Sr2MgZn (P4/mmm) / SCAN / calculated energy band gap: 0.0 eV
MoCr7 (I4/mmm), -1% biaxial strain in the (001) plane / HSE / calculated energy band gap: 0.0 eV
Lu2AgP2O (C2/m, no. 12) / r2SCAN+D3(BJ)-ATM (remark: doubtful: the gap is so narrow that the bands may be crossed or inverted) / calculated energy band gap: 0.0 eV
K2YSbTe4 (P2/m, no. 10) / evGW0@r2SCAN / calculated energy band gap: 2.0 eV
Ca2GeSe4 (Ama2), on the lattice of Sr2GeSe4 / DSH / calculated energy band gap: 3.2 eV
LaLiSTe (R-3m), +1.5% biaxial strain in the (10-10) plane, other dimensions held / r²SCAN / calculated energy band gap: 2.4 eV
InGa2AlAs4 (I-4, no. 82) / DD-RSH-CAM / calculated energy band gap: 1.4 eV
SiGe3N4O2 (P1, no. 1) / r²SCAN / calculated energy band gap: 3.6 eV
In2Ga3As4P (Cm, no. 8) / HSE / calculated energy band gap: 0.9 eV
Ba2InPO6 (Fm-3m, no. 225), (001)-plane biaxial strain: +2.25% / HSE / calculated energy band gap: 2.0 eV
GaZrN2 (C2/m, no. 12) / vdW-DF3-opt2 / calculated energy band gap: 0.0 eV
ScAg3As2O8 (C2/m, no. 12), ε_[010] = +2%, uniaxial / B3PW91 / calculated energy band gap: 2.9 eV
CaAs2S4 (R-3m, no. 166) / RS-DDH / calculated energy band gap: 1.6 eV
LiTiPtTl (F-43m, no. 216) / HSE / calculated energy band gap: 1.2 eV
antiperovskite Mg3NAs (Pm-3m, no. 221), under 10 GPa / PBEsol0 / calculated energy band gap: 3.0 eV
La3MnSb (P4mm, no. 99) / r2SCAN-L / calculated energy band gap: 0.0 eV
In6WO12 (R-3, no. 148) / HSEsol / calculated energy band gap: 3.8 eV
Sn2HfSiO8 (Cmm2, no. 35) / WC / calculated energy band gap: 1.9 eV
fergusonite lanthanum niobate (C2/c, no. 15) / HSE / calculated energy band gap: 5.4 eV [lab value: optical gap = 4.35 eV (from a fit that allows for excitons, at an unstated temperature, by diffuse reflectance, on a powder)]
LaRuIrB2 (I-4m2), on the lattice of LaRuCoB2 / PBEsol+DMFT / calculated energy band gap: 0.0 eV
MgNiO2 (Pmmm), -4.5% uniaxial strain along [001], other dimensions held / AM05 / calculated energy band gap: 0.5 eV
SrAcAlO4 (I4mm, no. 107) / DD-RSH-CAM / calculated energy band gap: 6.1 eV
Be2Br3I (Cm, no. 8), cell parameters taken from Be2Cl3I / HSE06+D3 / calculated energy band gap: 5.9 eV
CdGa4Sb4Te (R3m, no. 160) / HSE / calculated energy band gap: 0.7 eV [lab value: CdGa4Sb4Te (alloy, F-43m): band gap = 0.8 eV (300 K, handbook value)]
Sc3SiTeSe (Imm2) / HISS / calculated energy band gap: 0.0 eV
VInF3 (Pm-3m) / PBEsol+U / calculated energy band gap: 1.2 eV
fluorite-type PtIn2 / WC+SOC / calculated energy band gap: 0.0 eV
CuAu-ordered silver indium selenide / HSE / calculated energy band gap: 0.8 eV [lab value: AgInSe2 (chalcopyrite, I-42d): band gap = 1.23 eV (100 K, optical absorption)]
CdHg4Zn3S8 (P3m1) / r²SCAN / calculated energy band gap: 0.5 eV
SrMgInAl2 (Imm2, no. 44) / HISS / calculated energy band gap: 0.0 eV
NaAgH3 (I4/mmm) / HSE / calculated energy band gap: 0.0 eV
NaNO2 (Amm2) / HSE / calculated energy band gap: 3.4 eV [lab value: NaNO2 (Imm2): optical gap = 3.14 eV (single crystal, 298 K, approximate, optical absorption edge)]